Simulation summary

According to GGA-PBEsol, antifluorite dicalcium silicide has a formation enthalpy of -0.46 eV per atom. Experiment gives Ca2Si (Pnma) a formation enthalpy of -168 kJ/mol (powder, 298 K, Knudsen effusion mass spectrometry and microbalance).

At the r²SCAN level, trigonal strontium gallium hydride (SrGa$_2$H$_2$) (P$\bar{3}$m1) shows a formation enthalpy of -0.52 eV per atom.

At the r²SCAN level, Ti₂MnH₆ (Fm3̄m, no. 225) shows a calculated bandgap energy of 0.00 eV.

According to r²SCAN, orthorhombic lithium nickel fluoride (Li$_2$Ni$_3$F$_{12}$) (Cmm2) (element: Li) has an average Li binding energy of 7.08 eV per atom, a V$_{avg}$ for 100% Li extraction of 7.08 V, a (V$_{filled}$ − V$_{empty}$)/V$_{empty}$ for Li insertion of 6.3 %, an energy above competing phases after complete Li removal of 56 meV per atom and an average voltage for full Li extraction of 7.08 V.

At the GGA-PBE level, LiYTe2 (P3m1) shows a calculated bandgap energy of 1.34 eV.

At the r2SCAN+U level, monoclinic zinc chromium fluoride (ZnCrF$_4$) (C2/m) shows a mass density of 4.38 g/cm3.

At the HSE06 level, tetragonal sodium silver tantalum sulfide (NaAg$_2$TaS$_4$) (I$\bar{4}$2m) shows a calculated E$_g$^dir of 2.37 eV.

According to HSEsol, orthorhombic calcium lutetium copper sulfide (CaLuCuS$_3$) (Cmcm) has a calculated E$_g$^dir of 2.41 eV, a mass density of 5.33 g/cm3 and an energy above the lowest-energy combination of other phases of -12 meV per atom.